First-principles data

At the r2SCAN meta-GGA level, BaCaAuAs [F-43m] shows a calculated band gap E_g of 0.71 eV.
At the DD-r2SCANH level, Rb2SeCl4IBr [I4mm, #107] shows a calculated band gap E_g of 3.12 eV.
At the DFT (PBEsol) level, Pt4Au [C2/m] shows a calculated band gap E_g of 0.00 eV.
As measured, Ga2AlN3 (alloy, P63mc) has a band gap of 4.09 eV (film, photoluminescence peak). According to r2SCAN meta-GGA, Ga2AlN3 [P3m1, #156] (uniaxially strained by +2% along [0001]) has a calculated band gap E_g of 2.61 eV.
According to HSE06 hybrid DFT, MgY2HfO6 [R-3, #148] (lattice parameters set to MgLa2HfO6 values) has a calculated band gap E_g of 5.75 eV.
Experiment gives MgSnO3 (phase not stated) an optical gap of 3.38 eV (film, direct allowed, spray-deposited from 1:1 Mg:Sn solution, annealed at 500 C, Tauc plot). According to DFT-LDA, MgSnO3 [Pnma, #62] has a calculated band gap E_g of 2.32 eV.
At the MS0 level, In2SnF4 [I4/mmm] (on the lattice of In2PbF4) (remark: doubtful: a control may not isolate what it is meant to, or may not be quite as described) shows a calculated band gap E_g of 1.35 eV.
At the HSE06 hybrid DFT level, Mg2BeSe3 [Cc, #9] shows a calculated band gap E_g of 3.80 eV.
According to HISS, La2IrAg [P21/m, #11] has a calculated band gap E_g of 0.00 eV.
At the r2SCAN meta-GGA level, MoPt2 [Immm] (-2% uniaxial strain along [010]) shows a calculated band gap E_g of 0.00 eV.
According to EV93, Ba3SrNb2O9 [P-3m1, #164] has a calculated band gap E_g of 3.18 eV.
In the lab, AgGaS2 (I-42d) shows a band gap of 2.7 eV. At the B1WC level, tetragonal AgGaS2 shows a calculated band gap E_g of 2.10 eV.
At the HISS level, RaAgSF [P4/nmm] shows a calculated band gap E_g of 2.73 eV.
According to mTASK, HfSSe [P3m1, #156] has a calculated band gap E_g of 1.27 eV.
At the HSE06 hybrid DFT level, Au2Ag8InSb [C2/m, #12] shows a calculated band gap E_g of 0.00 eV.
According to HISS+SOC, TiMo3Si2C6 [P3m1, #156] has a calculated band gap E_g of 0.00 eV.